Computed values

hexagonal ordered W0.5Mo0.5Se2 [P-6m2, hexagonal], under biaxial strain of +1% in the (0001) plane by PET-MAD-S 1.6+D3(BJ) (machine-learned potential) → volume 21 Å³ per atom
wurtzite InAs [P63mc] by PBEsol → volume 28 Å³ per atom [experiment: InAs (F-43m): volume 27.79 Å³/atom (diffraction)]
GeTiCSn [Pmm2], +0.5% biaxial strain in the (001) plane by PET-OMAD-S (machine-learned potential) → volume 19 Å³ per atom
cubic perovskite strontium hafnate, at 4.5 GPa by r2SCAN → volume 14 Å³ per atom